DFT-r2SCAN predicts that ScRh4In3 (space group Pmmm) has a theoretical energy gap of 0.00 eV.
DFT-HSE06 gives cubic CuTi4Te8 (space group F-43m, #216) a theoretical energy gap of 0.00 eV.
DFT-HSE06 gives monoclinic Zn2Cd2Se3Te (space group C2, #5) (+0.5% biaxial strain in the (001) plane) a theoretical energy gap of 1.68 eV.
DFT-HSE06 gives tetragonal LiMgP (space group P4/nmm, #129) a theoretical energy gap of 0.41 eV. In the lab, LiMgP (F-43m) shows an optical gap of 2.43 eV (taken as a direct gap, at an unstated temperature).
BLYP gives Au3Bi (space group I4/mmm) a theoretical energy gap of 0.00 eV.
DFT-r2SCAN gives trigonal Ga3In3P5As (space group P3m1, #156) (+2% uniaxial strain along [1-100]) a theoretical energy gap of 0.88 eV.
vdW-DF-cx predicts that trigonal Ga4In4Se7Te (space group P3m1, #156) has a theoretical energy gap of 0.18 eV.
BEEF-vdW predicts that orthorhombic Sc4SiPS2 (space group Cmme, #67) has a theoretical energy gap of 0.00 eV.
DFT-HSE06 gives ScZr5 (space group Cm) a theoretical energy gap of 0.00 eV.
HSE06+D3(BJ) gives hexagonal LuHI2 (space group P63/mmc, #194) a theoretical energy gap of 3.66 eV.
optB88-vdW predicts that rhombohedral CdPb3Se4 (space group R-3m, #166) has a theoretical energy gap of 0.42 eV.
HSE06+D3 gives C30H18 (space group P21/c) a theoretical energy gap of 3.29 eV.